DFT results

orthorhombic CGeSi2(100) surface (Pmn21), 5.0 Å film by DFT (PBE) → work function 4.92 eV
NbSiC2 (P63mc), (10-10) surface, 8.3 Å film by DFT-LDA → work function 4.96 eV
B2 AlRu(110) surface, 8.4 Å film by r2SCAN meta-GGA → work function 4.72 eV
cubic Nb(110) surface (Im-3m), 4.7 Å film by DFT-LDA → work function 4.67 eV [experiment: work function 4.63 eV ((110) face)]
orthorhombic NiSi2Ti(100) surface (Pmn21), 3.8 Å film by vdW-DF-cx → work function 4.42 eV
orthorhombic CaGaPt(010) surface (Pnma), 8.8 Å film by DFT (PBEsol) → work function 3.62 eV
cubic B12Sc(001) surface, 11.1 Å film by r2SCAN+rVV10 → work function 5.56 eV
cubic In3La(111) surface (Pm-3m), 13.9 Å film by vdW-DF-C09 → work function 3.43 eV